First-principles data

compound & space group & case & theory & computed direct band gap [eV] & experiment \\
\hline
SnSb$_{2}$Te$_{4}$ & No. 166 & nanosheet, 1-layer slab & rVV10 & 0.855 & - \\
zinc-blende GaAs & F-43m & (110) surface, 8.0 Å film & HSE03 & 1.830 & bulk GaAs (zincblende, F-43m): band gap = 1.42 eV (297 K, earlier measurement quoted from literature) \\
GeSb$_{2}$Se$_{2}$Te$_{2}$ & No. 160 & nanosheet, 1-layer slab & r2SCAN+rVV10 & 0.673 & - \\
AgTlTe & Pnma & (010) surface, 4.9 Å film & HSE06@PBE & 1.104 & - \\